Experiment gives Sn2TiO4 (P42/mbc) an optical gap of 1.5 eV (roughly, the onset of the photovoltage, at an unstated temperature, by surface photovoltage spectroscopy, on a powder). At the DD-r2SCANH level, Mn substituting for Ti in Sn2TiO4 [P42/mbc] (1 in 4) shows a theoretical maximum gap around the Fermi energy of 1.301 eV, a theoretical highest occupied to lowest unoccupied eigenvalue gap of 1.301 eV, a total magnetization of the cell of 3 Bohr magnetons and a highest spin moment of any atom of 2.945 Bohr magnetons.
According to MACE-MPA-0 (machine-learned potential), Sc2PdAu [P4/mmm] (remark: without LO-TO splitting) has a highest optical phonon frequency at Γ of 192 cm⁻¹.
At the HSE06+D3(BJ) level, a Ta atom occupying a Zr lattice site (next to 4 S and 2 Te) in Hf2Zr2S7Te [Pm] (substitution level 1/4) shows a density of states within about 0.4 eV of the Fermi energy of 0.217 states/eV per atom.
According to r2SCAN, Rh3In4(0001) [R-3m] (thickness t = 21.7 Å) has a vacuum work function of 4.39 eV.